When SiO2 (α-tridymite) is measured, the formation enthalpy is -909.06 kJ/mol (298 K). With SevenNet-l3i5 (machine-learned potential), we obtain for β-quartz SiO₂ a ΔEf of -2.8 eV/atom.
With PBEsol, we obtain for Fe₃Co₂ in R3̄m, no. 166 a magnetic moment of 2.2 μB/atom.
Calculations on the (112̄0) face of Y₂In in P6₃/mmc, no. 194 (10.6 Å thin film) with PBEsol yield a mean nearest-neighbour (NN) spacing of 3.165 angstrom, a slab thickness d between the centres of the outermost atoms of 8.424 angstrom and a separation of the closest pair of atoms of 3.050 angstrom.
Calculations on a neutral Sb vacancy in Hf6NiSb2 in P31m (27-atom cell, from the pure elements) with PBE yield a formation enthalpy of 3.9 eV.
As measured, bulk MgGeO3 (Pbca) has an optical gap of 5.68 eV (polycrystal, 295 K, diffuse reflectance). With LDA, we obtain for the (0001) face of MgGeO₃ ilmenite (4.6 Å thin film) a calculated bandgap energy of 3.5 eV.
Calculations on the (100) face of marcasite-type RuTe₂ (8.0 Å thin film) with rev-vdW-DF2 (remark: doubtful: it includes the strain energy of another functional's geometry) yield a surface energy σ of 1.6 J/m2.
As measured, Ti2O3 (R-3c) has a work function of 3.9 eV (single crystal, (10-12) face, UHV cleaved). With PBEsol, we obtain for the (101̄1) face of corundum-type Ti₂O₃ in R3̄c, no. 167 (8.3 Å thin film) a work function φ of 3.5 eV.
When the (111) surface of BaF2 (Fm-3m) is measured, the surface energy is 0.28 J/m² (single crystal, (111) face, low temperature, cleavage). Calculations on the (111) face of frankdicksonite (BaF₂) (14.4 Å thin film) with PBEsol (remark: doubtful: it includes the strain energy of another functional's geometry) yield a surface energy σ of 0.3 J/m2.
With PBEsol, we obtain for germanium substituting for arsenic (Ge_{As}) in Hf₃As₂S₃ in P6̄2m, no. 189 (site fraction 1/6) (remark: doubtful: it includes the strain energy of another functional's geometry) a ΔE_sub of 1.0 eV.
Calculations on Sn2Hf3GeSi2O16 in Pmm2 with MACE-MPA-0 (machine-learned potential) yield a bulk modulus of 205 GPa.
Calculations on TiVO₄ in Pnc2, no. 30 with r²SCAN yield a magnetic moment of 0.2 μB/atom.
Calculations on K2AlInTe4 in I-42m with PBE+D3(BJ) yield a reciprocal of the direction-averaged inverse hole effective mass of 0.604 m₀, a shear modulus (VRH average) of 14.47 GPa, an aggregate Young's modulus Y (VRH) of 35.70 GPa, an ω_max(Γ) of the simulation cell of 297.4 cm⁻¹, a mixing enthalpy with respect to I4/mcm KAlTe₂ and I4/mcm KInTe₂ of 3.227 meV per atom and a Poisson's ratio νH in the Hill approximation of 0.233.
With PBE, we obtain for the (010) surface of PtNiGeSi in P21/m (5.3 Å film) (remark: doubtful: it includes the strain energy of another functional's geometry) a surface energy σ of 1.5 J/m2.
With PBEsol, we obtain for a neutral interstitial nitrogen atom (Nᵢ) in MAX-phase Mo₂GaC (32-atom supercell) a displacement d_max of the most displaced host atom of 0.196 angstrom.
With LDA, we obtain for the (001) face of TiAl₂ in I4₁/amd, no. 141 (17.9 Å thin film) a surface energy σ of 1.8 J/m2.
As measured, HfTiO4 (orthorhombic, Pbcn) has an optical gap of 3.42 eV (film, annealed, indirect allowed transition, XPS Hf:Ti 0.38:0.62, optical absorption). With PW91, we obtain for the (100) face of HfTiO₄ in I4̄m2, no. 119 (7.8 Å thin film) a calculated bandgap energy of 3.0 eV.